Computed values

PBEsol gives NiFe (P-6m2) (-2.4% uniaxial strain along [1-100], other dimensions held) a total magnetic moment per atom of 1.52 μB per atom. In the lab, unstrained Fe0.5Ni0.5 (alloy, Fm-3m) shows a saturation moment per atom of 1.69 μB (experimental value quoted from Swartzendruber et al.).

PBE+D3(BJ) predicts that ordered Hf0.75Zr0.25S2 (C2/m) (+3% biaxial strain in the (100) plane, other dimensions held) has an average nearest-neighbor distance ⟨dNN⟩ of 2.561 Å, a shortest bond length from S to its first coordination sphere of 2.555 Å and a distance from S to its farthest first-shell neighbor of 2.582 Å.

PBEsol gives AlBN2 (P3m1) (+2% biaxial strain in the (0001) plane, other dimensions held) an average nearest-neighbor distance ⟨dNN⟩ of 1.657 Å, a shortest bond length from Al to its first coordination sphere of 1.822 Å and a distance from Al to its farthest first-shell neighbor of 1.903 Å.

PET-OMat-S (machine-learned potential) gives ordered MgSe0.8Te0.2 (I-4m2) a single-crystal elastic constant C44 of 19.86 GPa, a ν_VRH of 0.345, a polycrystalline longitudinal elastic wave velocity vl of 4.301 km s⁻¹, a transverse sound velocity vt of the polycrystalline aggregate of 2.092 km s⁻¹ and a ΘD (elastic) of 229.4 K.

rigid-ion Morse (force field) predicts that Ba2SrZr3O9 (Pmm2) (remark: doubtful) has a softest optical mode frequency at q = 0 (negative if unstable) of 69.77 cm-1.

PBE+D3(BJ) predicts that CdGe2CuO4 (Pmm2) (at 6 GPa) has a unit-cell parameter a of 5.505 Å, a b-axis length of 5.374 Å, a lattice constant c of 3.196 Å, a volumetric mass density of 6.766 g/cc, an average nearest-neighbor distance ⟨dNN⟩ of 2.038 Å and a Ge-site bond length averaged over the 4 nearest neighbours of 2.061 Å.

PBE predicts that Sr2TaSnO6 (P4/mmm) (at 3 GPa) has a volumetric strain of -2.340 %.

PBEsol predicts that Hf2ZrAl (Pmm2) has a distance from Zr to its farthest first-shell neighbor of 3.156 Å.

rigid-ion Morse (force field) gives Sr2TiSnO6 (Fm-3m) (+1% biaxial strain in the (001) plane) a volume per atom of 12.9 A^3/atom.

PBEsol gives half-Heusler ZrCoSb (on the lattice of ZrCoBi) a theoretical bandgap of 1.03 eV.

LDA gives Ba2Ir2N3F3 (Fmm2) (remark: doubtful: it includes the strain energy of another functional's geometry) an E_form of -1.45 eV per atom.

PBE predicts that ZrCo2H4 (I41/a) (on the lattice of ZrV2H4) has a total magnetic moment per atom of 0.37 μB per atom.

PBEsol predicts that Ta3Nb4VN8 (Cm) (+2.4% biaxial strain in the (001) plane) has a volume per atom of 10.8 A^3/atom.

revPBE+D3(BJ) predicts that Pb4C3Ge (Amm2) (-1% uniaxial strain along [001]) has a density of states within about 0.2 eV of the Fermi energy of 0.164 states/eV per atom.

PBEsol predicts that Mg2HfZrSi2 (P-3m1) has a density of states within about 0.2 eV of the Fermi energy of 0.659 states/eV per atom.

PBE predicts that NiBNP (P-6m2) (+2.4% biaxial strain in the (0001) plane) (remark: doubtful) has a mean carrier speed at the Fermi energy of 2.687 10⁵ m/s.

PBEsol predicts that HfZrTi2O8 (Imm2) (remark: doubtful: it includes the strain energy of another functional's geometry) has an E_form of -3.31 eV per atom.

PET-MAD-S 1.6 (machine-learned potential) predicts that ordered Sn0.5Ge0.5Te (C2/m) (R-3m order) has an energy per atom referenced to the C2/m atomic arrangement of -5.658 meV per atom.

PBE predicts that Fe7Co6Ni (P2/m) has a total magnetic moment per atom of 2.20 μB per atom.

PBE gives SiC7 (P-43m) (+2% biaxial strain in the (001) plane) a volumetric mass density of 3.260 g/cc, an average nearest-neighbor distance ⟨dNN⟩ of 1.648 Å, a shortest bond length from Si to its first coordination sphere of 1.780 Å, a distance from Si to its farthest first-shell neighbor of 1.780 Å and a lattice strain perpendicular to the (001) planes of -0.811 %.

RPBE predicts that W6C5 (C2/m) (remark: doubtful: it includes the strain energy of another functional's geometry) has an E_form of 0.10 eV per atom.

LAK predicts that ZrTi2Nb2N5 (R3m) (-3.6% uniaxial strain along [0001]) (remark: doubtful: the k-mesh, or the interpolation on it, may be too coarse) has a density of states within about 0.2 eV of the Fermi energy of 0.414 states/eV per atom.

r2SCAN+rVV10 gives SnO (Pmn21) (-3% biaxial strain in the (010) plane, other dimensions held) a strain energy per atom of 9.656 meV per atom and a mean biaxial stress (tension positive) of -2.935 GPa.

r2SCAN0 predicts that HgZnSSe (R3m) (+3% biaxial strain in the (0001) plane) has a theoretical bandgap of 1.57 eV.